Within r²SCAN+rVV10, Ta15Se28 (space group P321, No. 150) is found to have a volume of 22 Å³ per atom.
RhAgP2O7 (space group P21/c, No. 14) was studied in r²SCAN+D4, where its volume equals 12 Å³ per atom.
Within vdW-DF3-opt2, W18HgS35 (space group P3m1, No. 156) is found to have a volume of 18 Å³ per atom.
Within r2SCAN, AlKTe2 (space group I4/mcm, No. 140) is found to have a volume of 33 Å³ per atom.
Ga7PbO9F7 (space group P2, No. 3) was studied in r²SCAN+rVV10, where its volume equals 11 Å³ per atom.
TlCa5Co2Se8O24 (space group C2, No. 5) was studied in r²SCAN+U, where its volume equals 17 Å³ per atom.
RhAlO3 (space group R3c, No. 161) was studied in r2SCAN, where its volume equals 10 Å³ per atom.
LaZr4SbN2 (space group Cmcm) was studied in r2SCAN, where its volume equals 20 Å³ per atom.
Pd9Rh26Nb9 (space group Cm, No. 8) was studied in PBEsol, where its volume equals 14 Å³ per atom.
Within r2SCAN, ScMg2Ca4NaS8 (space group C2/m, No. 12) is found to have a volume of 21 Å³ per atom.
Within r2SCAN, Ga5FeSc (space group P4/mmm, No. 123) is found to have a volume of 16 Å³ per atom.
Within r2SCAN, Ta2TiSc2Si4 (space group Pnma, No. 62) is found to have a volume of 17 Å³ per atom.
Mo3InO6 (space group P1, No. 1) was studied in r2SCAN, where its volume equals 15 Å³ per atom.
calcite-type iron borate (space group R-3c, No. 167) was studied in r²SCAN+U, where its volume equals 9 Å³ per atom. Measurements on it find a volume of 8.95 Å³/atom (diffraction).
Within r2SCAN, Sc3InN4 (space group Pm-3m) is found to have a volume of 12 Å³ per atom.
PbW6Ta13 (space group I4/mmm, No. 139) was studied in r²SCAN+rVV10, where its volume equals 18 Å³ per atom.